At the DFT-PBEsol level, SrSn₂Se₄ [Fdd2, No. 43] (remark: it relaxed far from the starting structure) shows a formation energy of -0.82 eV per atom.
In experiments on NiSO4 (Cmcm), a = 5.155, b = 7.842, c = 6.338 Å (diffraction, on the paper's own axes). At the MS2 level, NiSO4 [Cmcm] shows a lattice constant a of 5.150 Å, a lattice constant b of 7.851 Å and a lattice constant c of 6.321 Å.